We ran DFT (PBEsol) on cubic Sn$_3$CaSe$_4$ (space group Pm-3m, no. 221) (remark: doubtful) and found that its mixing energy relative to SnSe and CaSe in the Fm-3m structure is -2.984 meV per atom.

When BGaAlP3 (space group P3m1) is calculated with MACE-MPA-0 (machine-learned potential), the C$_{44}$ is 37.13 GPa, the ν (Hill average) is 0.318, the H$_V$ (empirical estimate) is 5.740 GPa, the longitudinal wave speed c$_L$ in a polycrystal is 6.745 km/s, the polycrystalline transverse sound velocity is 3.487 km/s and the elastic Debye temperature θ$_D$ is 445.6 K.

When double perovskite ScBa$_2$SbO$_6$ (+2.25% biaxial strain in the (001) plane, other dimensions held) is calculated with SCAN, the calculated band-gap energy is 3.67 eV. As measured, unstrained ScBa2SbO6 (Fm-3m) has a band gap of 4.2 eV (powder, diffuse reflectance).

We ran r2SCAN meta-GGA on monoclinic V$_2$Mg$_2$O$_7$ (space group C2/m, no. 12) and found that its m$_h$* (harmonic average over directions) is 2.251 m0.

We ran LDA+U+SOC on cubic MnSrCs$_2$Br$_6$ (space group Fm-3m, no. 225) and found that its maximum local spin moment is 4.583 μ_B and its highest atom-resolved orbital moment m$_L$ in absolute value is 0.006 μ_B.

We ran r²SCAN+SOC on orthorhombic PbHg$_3$S$_3$Te (space group Pmn2$_1$, no. 31) and found that its volume per atom is 28.4 Å^3/atom.

We ran optB86b-vdW on cubic InLu$_3$S (space group Pm-3m, no. 221) and found that its density of states N(E) averaged over approximately E$_F$ ± 0.2 eV is 0.466 states/eV per atom.

We ran DFT (PBEsol) on trigonal Zn$_2$NaRbP$_2$ (space group P-3m1, no. 164) and found that its bulk modulus B$_0$ is 42 GPa.